DFT results

Q: What does r²SCAN+rVV10 give for tetragonal SnRaF4 (P4/nmm)?
A: The nearest neighbours (Sn–F) is 2.08 Å and the nearest neighbours (Ra–F) is 2.69 Å.

Q: What does r2SCAN meta-GGA give for BaPdCuAl<sub>5</sub> (No. 44)?
A: The mean interband ε2 from 800 to 2500 nm is 28.

Q: What does r²SCAN+rVV10 shifted to the HSE06 gap give for C<sub>12</sub>H<sub>10</sub>Cu<sub>3</sub>N<sub>36</sub>O<sub>2</sub> (No. 2)?
A: The onset of direct absorption at 1 per μm is 3.25 eV, the calculated onset above band gap is 0.11 eV, the onset of direct absorption at 10 per μm is 5.54 eV, the direct absorption at 589 nm is 0.00 per μm and the efficiency of an ideal solar cell 0.5 μm thick by direct absorption is 2.1 %.

Q: What does r²SCAN+rVV10 give for SrAgTe<sub>2</sub> (No. 139)?
A: The states at the Fermi level is 0.11 per eV per atom.

Task: estimate the HSE06 hybrid DFT result for ZnMnF<sub>5</sub> (No. 14).
Answer: sizes of the largest moments within atomic spheres (Mn) 3.25 μB

Task: estimate the r2SCAN meta-GGA result for YFeNi<sub>4</sub> (No. 65).
Answer: permittivity at 633 nm (ε1) -6.1 and permittivity at 633 nm (ε2) 21

Q: What does r2SCAN meta-GGA give for Fe<sub>4</sub>Co<sub>5</sub> (No. 139)?
A: The states at the Fermi level is 0.60 per eV per atom.

Q: What does r²SCAN+rVV10 give for CsRbTl<sub>2</sub>Br<sub>8</sub> (No. 82)?
A: The mean Bader basin volume (Cs) is 37.4 Å³, the mean Bader basin volume (Rb) is 28.7 Å³, the mean Bader basin volume (Tl) is 22.8 Å³ and the mean Bader basin volume (Br) is 41.8 Å³.

Q: What does r²SCAN+rVV10 give for C<sub>8</sub>H<sub>16</sub>N<sub>2</sub>O<sub>6</sub>S (No. 15)?
A: The electrons per atom (filled shells, C 2p) is 2.6, the band centre from the valence band top (filled shells, C 2p) is -4.92 eV, the electrons per atom (filled shells, H 1s) is 0.5, the band centre from the valence band top (filled shells, H 1s) is -6.37 eV, the electrons per atom (filled shells, O 2p) is 4.8 and the band centre from the valence band top (filled shells, O 2p) is -3.08 eV.

Q: What does r²SCAN+rVV10 give for TlMgSbS<sub>3</sub> (No. 11)?
A: The hole mass (at 10° from a) is 0.35 m_e, the hole mass (along b) is 0.37 m_e and the hole mass (at 10° from the normal to the ab plane) is 2.2 m_e.

Q: What does r2SCAN meta-GGA give for BaSr2Pd (Pnna)?
A: The plasma frequency is 1.29 eV, the rms Fermi velocity is 2.54 ×10⁵ m/s, the resistivity times mean free path is 83.1 ×10⁻¹⁶ Ω m², the lowest plasma frequency is 1.16 eV, the highest plasma frequency is 1.46 eV and the resistivity times mean free path along best axis is 59.4 ×10⁻¹⁶ Ω m².

Q: What does r²SCAN+rVV10 give for ThSb (Pm-3m)?
A: The states at Fermi level with spin-orbit coupling is 0.55 per eV per atom.

Task: estimate the r2SCAN meta-GGA result for TaPdP<sub>2</sub> (No. 62).
Answer: absorption of a small sphere in water (400 to 700 nm) 13 μm²/μm³ and absorption of a small sphere in water (700 to 1350 nm) 4.1 μm²/μm³

As measured, Nb3O7F (Cmmm) has a band gap of 3.39 eV (powder, UV-Vis diffuse reflectance).
Task: estimate the HSE06 hybrid DFT result for Nb<sub>3</sub>O<sub>7</sub>F (No. 62).
Answer: calculated least direct gap 3.90 eV and calculated band gap with spin-orbit coupling 3.81 eV

Task: estimate the r2SCAN meta-GGA result for Sr<sub>2</sub>ScUS<sub>6</sub> (No. 14).
Answer: nearest neighbours (Sc–S) 2.56 Å, nearest neighbours (U–S) 2.60 Å and nearest neighbours (Sr–S) 2.99 Å

Q: What does r2SCAN meta-GGA give for Ga2SeS2 (Cc)?
A: The energy of formation is -0.77 eV per atom.

Task: estimate the r²SCAN+rVV10 result for Fr<sub>2</sub>PdP (No. 38).
Answer: calculated band gap with spin-orbit coupling 0.00 eV

Task: estimate the r2SCAN meta-GGA result for Sr<sub>2</sub>AgZn<sub>3</sub> (No. 8).
Answer: volume 23.9 Å³ per atom

Task: estimate the r2SCAN meta-GGA result for ScZn3 (P63/mmc).
Answer: width of hyperbolic range 0.00 eV and mean interband ε2 from 800 to 2500 nm 55

Q: What does r2SCAN meta-GGA give for Mg<sub>2</sub>As<sub>2</sub>O<sub>5</sub> (No. 2)?
A: The electron mass (at 13° from [01−1]) is 0.65 m_e, the electron mass (at 15° from a) is 1.1 m_e and the electron mass (at 9° from [011]) is 34 m_e.

Q: What does r2SCAN meta-GGA give for LiCl·H<sub>2</sub>O (No. 63)?
A: The gap slope with pressure is 132 meV/GPa, the calculated gap slope with log volume is -3.93 eV, the calculated least direct gap slope with log volume is -3.93 eV and the hydrostatic bulk modulus is 29.8 GPa.

Q: What does HSE06 hybrid DFT give for tungsten(VI) oxytetrachloride (No. 79)?
A: The calculated band gap is 2.90 eV.

Task: estimate the r2SCAN meta-GGA result for Sc<sub>2</sub>NiAg (No. 123).
Answer: states at the Fermi level 0.72 per eV per atom

Q: What does r2SCAN meta-GGA give for CaPt<sub>5</sub>P (No. 123)?
A: The elastic constant (C11) is 271 GPa, the elastic constant (C12) is 191 GPa, the elastic constant (C13) is 120 GPa, the elastic constant (C33) is 294 GPa, the elastic constant (C44) is 40.6 GPa and the elastic constant (C66) is 130 GPa.